Computed values

crystal  symmetry  case  theory  V/N [Å³/atom]  observed
hexagonal ordered Zr0.5Hf0.5C  P-6m2  -  PET-OMAD-S (machine-learned potential)  12.4  -
cubic magnesium silicide  Fm-3m  -  PET-OMAD-S (machine-learned potential)  21.1  volume 21.34 Å³/atom (diffraction)
Ti2NbCN2  P3m1  -  PBEsol  9.9  -
L21 HfNi2Al  -  -  r2SCAN  13.7  -
L11 PtCu  -  +4.5% uniaxial strain along [0001]  LDA  13.4  -
anatase titania  I4_1/amd  +3% biaxial strain in the (110) plane  Buckingham (force field)  11.7  unstrained TiO2 (I41/amd): volume 11.35 Å³/atom (298 K, diffraction)
wurtzite germanium carbide  P6_3mc  -  PBEsol  12.0  -
tetragonal HfTi2C3  I4/mmm  -  PET-OMAD-S (machine-learned potential)  10.8  -
NaSbF6  Fm-3m  -  r2SCAN  17.7  volume 17.13 Å³/atom (diffraction)
GaAlO3  R3m  +1% biaxial strain in the (0001) plane  PET-OMat-S+D3(BJ) (machine-learned potential)  10.4  -
beta-lithium aluminide  -  at 15 GPa  PBEsol  12.9  -
WGeSi  P4/nmm  -  PET-OMat-S (machine-learned potential)  14.6  -
cubic InB3N4  P-43m  -  r2SCAN  8.1  -
marcasite-type iron diselenide  -  +2% uniaxial strain along [001]  LDA  15.7  unstrained FeSe2 (Pnnm): volume 16.52 Å³/atom (198 K, diffraction)
hexagonal Ti2Ga  P6_3/mmc  -  MACE-MPA-0 (machine-learned potential)  16.3  volume 16.15 Å³/atom (diffraction)
tetragonal B2AsBi  P-4m2  -  PET-MAD-S 1.6 (machine-learned potential)  16.9  -
cubic Ca3AsCl3  Pm-3m  -  PBEsol  26.3  -
rock-salt SrTe  Fm-3m  +2.4% biaxial strain in the (111) plane  PET-OMat-S (machine-learned potential)  39.0  -
hexagonal close-packed elemental silver  -  +1% biaxial strain in the (0001) plane  r2SCAN  17.5  unstrained Ag (P63/mmc): volume 17.81 Å³/atom (diffraction)
B1 sodium iodide  -  at 2 GPa  PBE  31.4  NaI (Fm-3m) at ambient pressure: volume 33.90 Å³/atom (diffraction)
rhombohedral lithium nitrate  R-3c  -  SevenNet-0 (machine-learned potential)  10.1  -
cubic KLi2Sb  Fm-3m  -  PET-OMAD-S (machine-learned potential)  22.5  -
padmaite (PdBiSe)  -  -  rSCAN  22.9  -
rhombohedral Ti2CN  R3m  -  r2SCAN  12.5  -